Computed values

formula & space group & system & method & remark & E$_{vac}$ − E$_{CBM}$ [eV] & measured \\
\hline
ordered GaTe$_{0.5}$Se$_{0.5}$ & P3m1 & 2D sheet, 1 monolayer & DFT-LDA & doubtful & 4.32 & - \\
Pt1 S2 Se2 Sn1 & P2/m & 2D sheet, N = 2 layers & PBE+D3(BJ) & - & 4.67 & - \\
Se2 Zr1 & P6$_3$/mmc & 2D sheet, N = 3 layers & DFT-LDA & - & 5.95 & Se2 Zr1 (P-3m1): electron affinity 5.02 eV ((001) face, photoemission threshold minus known band gap) \\
zinc-blende SnC(110) & - & 9.0 Å thick hydrogen-passivated film & r²SCAN & - & 2.73 & - \\
ThSiO4 & I41/amd & (110) surface, 7.6 Å film & DFT-LDA & - & 3.28 & - \\
Al4 As1 P2 Sb1(11-20) & R3m & 4.1 Å thick film & GGA-PBE & - & 3.69 & - \\
SnBiSbTe4 & R3m & sheet, 2 layers & r²SCAN+rVV10 & doubtful & 4.38 & - \\
K3 P1(10-11) & P6$_3$/mmc & 8.9 Å thick film & GGA-PBE & - & 2.13 & - \\